DFT results

formula & symmetry & case & method & remark & result & observed \\
\hline
MgZnAsCl & P3m1, No. 156 & at 1.5 GPa & HSE06 & - & calculated E$_{gap}$ 0.42 eV & - \\
Rb$_2$LiMnF$_6$ & Fm$\bar{3}$m, No. 225 & - & PBEsol & - & V/N 13.6 Å³/atom & - \\
hcp Pt & P63/mmc & - & AM05 & - & mean magnitude of the group velocity on the Fermi surface 3.777 10⁵ m/s; total energy with respect to the face-centered cubic phase 70.33 meV/atom & - \\
CdMnSe$_2$ & Pm, No. 6 & - & PET-OMat-S (machine-learned potential) & - & Debye temperature derived from elastic moduli 179.6 K & - \\
lonsdaleite (carbon) & P6$_3$/mmc, No. 194 & -2% biaxial strain in the (0001) plane & MACE-MPA-0 (machine-learned potential) & - & V/N 5.6 Å³/atom & unstrained C (P63/mmc): volume = 5.66 Å³/atom (diffraction) \\
K$_4$LiAlF$_8$ & C2/m, No. 12 & - & PBE+D4 & - & V/N 15.0 Å³/atom & - \\
Cu$_2$OSe & P$\bar{6}$m2, No. 187 & at 6 GPa & PBE & - & density of electronic states g(E) within roughly 0.4 eV on either side of the Fermi level 0.493 states/eV per atom; degree of spin polarisation around E$_F$ -14.96 %; maximum site-projected spin moment 0.167 Bohr magnetons & - \\
SnSi$_3$O$_8$ & C2/m, No. 12 & - & HSE06@PBE & - & calculated E$_{gap}$ 5.02 eV & - \\
LaYGa$_2$O$_6$ & P$\bar{3}$m1, No. 164 & - & SevenNet-0 (machine-learned potential) & - & elastic constant C$_{44}$ 88.58 GPa; Poisson's ratio (Voigt–Reuss–Hill average) 0.349; v$_L$ (polycrystal) 6.230 km/s; transverse elastic wave velocity in the polycrystal 3.000 km/s; Debye temperature derived from elastic moduli 420.8 K & - \\
AgCuSn$_2$ & P3m1, No. 156 & on the lattice of AgCuAl2 & r2SCAN & - & density of electronic states g(E) within roughly 0.2 eV on either side of the Fermi level 0.345 states/eV per atom; mean magnitude of the group velocity on the Fermi surface 9.927 10⁵ m/s & - \\
AuGaSi & F$\bar{4}$3m, No. 216 & - & PET-OMat-S (machine-learned potential) & - & V/N 18.9 Å³/atom & - \\
SnGeTe2 & P4/mmm & -1% biaxial strain in the (100) plane & PBEsol & - & V/N 28.2 Å³/atom & - \\
HfZrS2Se2 & - & sheet, +3% biaxial strain in its plane & HSE06@PBE & doubtful & EA 4.64 eV & - \\
hexagonal-diamond germanium & P6$_3$/mmc, No. 194 & +3.6% biaxial strain in the (10-10) plane, other dimensions held & PBE & without LO-TO splitting & highest-frequency Γ mode without LO–TO splitting 259 1/cm & unstrained Ge (4-layer polytype, P63/mmc): highest zone-centre phonon = 299 cm⁻¹ (powder, Raman) \\
Pb$_6$SeTe$_5$ & P$\bar{3}$m1, No. 164 & +2% uniaxial strain along [11-20], other dimensions held & PBEsol & doubtful & electron effective mass 0.12 m_e & - \\
HfVO$_4$ & P$\bar{4}$2$_1$m, No. 113 & +1% biaxial strain in the (001) plane & PBE & - & magnetization M 0.17 μB/atom & - \\
HfZrSe$_4$ & I$\bar{4}$m2, No. 119 & at 3 GPa & PBEsol & - & min. optical phonon freq. at Γ (imag. as negative) 51.85 1/cm & - \\
Zr$_3$TiN$_4$ & P4/mmm, No. 123 & - & PET-OMAD-S (machine-learned potential) & - & V/N 11.2 Å³/atom & - \\
ThZn$_2$ & P6/mmm, No. 191 & - & r2SCAN & - & density of electronic states g(E) within roughly 0.2 eV on either side of the Fermi level 1.021 states/eV per atom; mean magnitude of the group velocity on the Fermi surface 3.472 10⁵ m/s & - \\
TiRhCoAl & P4mm, No. 99 & - & PBE & - & ρ$_0$ × λ (∥ c) 36.89 10⁻¹⁶ Ω m² & - \\
GeSi5 & P3m1 & +2% uniaxial strain along [0001], other dimensions held & TASK & - & calculated minimum direct energy gap 1.996 eV & - \\
HgZnS$_2$ & P3m1, No. 156 & - & LDA & - & V/N 21.5 Å³/atom & - \\
Na$_2$Cl$_3$ & R$\bar{3}$c, No. 167 & - & PBEsol & doubtful: it includes the strain energy of another functional's geometry & heat of formation -1.22 eV per atom & - \\
Mg$_4$Al$_6$O$_{12}$S & I$\bar{4}$3m, No. 217 & - & SevenNet-l3i5+D3(BJ) (machine-learned potential) & - & heat of formation -2.85 eV per atom & - \\